First-principles data

At the DFT-r2SCAN level, V2B3 in Cmcm, no. 63 (treated as non-magnetic) shows an average volume per atom of 8.2 Å³ per atom. Experiment gives V2B3 (Cmcm) a volume of 8.41 Å³/atom (diffraction).
According to DFT-r2SCAN, Sr3HfNb2O9 in P-3m1 (no spin) has a crystallographic density D_x of 6.36 g/cm3, an E_coh of 6.59 eV atom⁻¹ and a N(E_F) of 0.286 per eV per atom.
According to DFT-r2SCAN, SrCuGeSi2 in I4mm, no. 107 has an E_form of -0.27 eV atom⁻¹.
According to the learned potential PET-MAD (on structures that it relaxed and DFT didn't), hexagonal MoP (ion: Cu, by: interstitial) has an activation energy for interstitial copper hopping from a machine-learning force field of 1.79 eV and a MLIP copper interstitial migration energy for three-dimensional diffusion of 2.15 eV.
According to DFT-r2SCAN, chalcopyrite CuGaSe2 has an average volume per atom of 21.8 Å³ per atom. As measured, it has a volume of 21.76 Å³/atom (293 K, diffraction).
At the DFT-r2SCAN level, Li3PO4 in Pnma, no. 62 shows a calculated direct gap E_g^dir of 6.70 eV. As measured, it has an optical gap of 8.37 eV (single crystal, 78 K, optical absorption edge at K = 100 cm-1).
At the DFT-r2SCAN level, CaRuGe in P4/nmm, no. 129 shows a magnetic moment of 0.00 Bohr magnetons per atom.
According to r²SCAN+U, Mn3CrO8 in P1, no. 1 has an average volume per atom of 11.4 Å³ per atom.
At the r²SCAN+rVV10 level, RbOH·4H2O in Amm2, no. 38 shows an E_form of -1.13 eV atom⁻¹.
At the r²SCANh level, RbInO2 in R-3m, no. 166 shows an average volume per atom of 15.4 Å³ per atom.
At the DFT-r2SCAN level, NaLiCa2F6 in R3, no. 146 shows a crystallographic density D_x of 2.80 g/cm3 and an E_coh of 4.90 eV atom⁻¹.
At the DFT-PBE level, CaGe2F6 in C2/c, no. 15 shows a calculated direct gap E_g^dir of 4.77 eV.
According to r²SCAN+rVV10, TlTh2Te6 in Immm, no. 71 has a crystallographic density D_x of 7.45 g/cm3, a formation energy with respect to competing phases of -18 meV atom⁻¹, an E_coh of 4.45 eV atom⁻¹ and a N(E_F) of 0.09 per eV per atom.
At the DFT-HSE06 level, CuAlSe2 in P-42c, no. 112 shows a calculated direct gap E_g^dir of 2.07 eV. As measured, CuAlSe2 (I-42d) has a band gap of 2.67 eV (direct).
According to DFT-HSE06, Tl2AgSbSe3 in P213, no. 198 has a calculated VBM–CBM gap of 1.48 eV.
According to r²SCAN+rVV10, CsCrCl3 in C2/c, no. 15 has a crystallographic density D_x of 3.57 g/cm3, a formation energy with respect to competing phases of -10 meV atom⁻¹ and an E_coh of 3.58 eV atom⁻¹.
At the DD-r²SCANH level, NaBF4 in I-42m, no. 121 shows a DD-r2SCANH minimum direct gap minus fundamental gap of 0.57 eV.
At the r²SCAN+rVV10 level, Hf3Zr2MnSb3 in P63/mcm, no. 193 shows a largest local moment of 2.58 Bohr magnetons, a saturation magnetic polarisation J_s of 0.10 T, a magnitude of the spin polarisation of the Fermi-level density of states of 11 % and a ferromagnetic stabilization energy relative to the lowest competing magnetic order of 30.1 meV per magnetic atom.
At the r²SCAN0 level, LiBeF3 in C2/c, no. 15 shows a calculated direct gap E_g^dir of 12.07 eV.
At the DFT-r2SCAN level, Sc2Ni2Si in Cmce, no. 64 shows an E_form of -0.73 eV atom⁻¹.
According to DFT-HSE06, Ba2NF in R-3m, no. 166 has an average volume per atom of 23.0 Å³ per atom.
According to r²SCAN+U, FeThI5Br in Cc (remark: the magnetic order is undecided) has a largest local moment of 3.65 Bohr magnetons, a saturation magnetic polarisation J_s of 0.14 T and a ferromagnetic stabilization energy relative to the lowest competing magnetic order of 0.0 meV per magnetic atom.
According to r²SCAN+U, Ni2B6O11 in C2, no. 5 has a crystallographic density D_x of 3.94 g/cm3 and a formation energy with respect to competing phases of 32 meV atom⁻¹.
According to r²SCAN+rVV10, Cd3GaSb3 in Cc has a crystallographic density D_x of 6.18 g/cm3, a formation energy with respect to competing phases of 82 meV atom⁻¹, an E_coh of 2.22 eV atom⁻¹ and a N(E_F) of 0.04 per eV per atom.